Computed values

Cu2HgSnTeS3 (Cm) / hybrid DFT (HSE06) / calculated Eg: 0.52 eV
Ag2Mg3Y3 (P-62m) / DFT (r2SCAN) / calculated Eg: 0.00 eV
Yb(CO3)(OH) (P212121) / DFT (r2SCAN) / calculated Eg: 0.89 eV
Cl3INp (P21/m) / hybrid DFT (HSE06) / calculated Eg: 2.03 eV
BiCuS2 (Pm) / hybrid DFT (HSE06) / calculated Eg: 1.03 eV; vs measured: BiCuS2 (Pnma): band gap = 1.65 eV (approximate value)
La2MgRuSr (P4/mmm) / DFT (r2SCAN) / calculated Eg: 0.00 eV
rock salt lanthanum nitride (Fm-3m) / hybrid DFT (HSE06) / calculated Eg: 0.79 eV
BiLa5Pt2 (I4/mcm) / DFT (r2SCAN) / calculated Eg: 0.00 eV
Br2Cs7H2Sb (Imm2) / hybrid DFT (HSE06) / calculated Eg: 1.34 eV
H6K2PtS6 (P-3) / hybrid DFT (HSE06) / calculated Eg: 3.06 eV
Bi3NbO7 (P-1) / hybrid DFT (HSE06) / calculated Eg: 3.51 eV
L12 Rh3Ta / DFT (r2SCAN) / calculated Eg: 0.00 eV
GaO4TlZn (R3m) / hybrid DFT (HSE06) / calculated Eg: 1.96 eV
As4HfNi2Pt2Zr2 (Pm) / DFT (r2SCAN) / calculated Eg: 0.00 eV
Ag2Ba2CoO2Se2 (I4/mmm) / GW (G0W0@r2SCAN) / calculated Eg: 1.78 eV; vs measured: band gap = 1.49 eV (optical)
CdO2Zn (Cm) / hybrid DFT (HSE06) / calculated Eg: 1.38 eV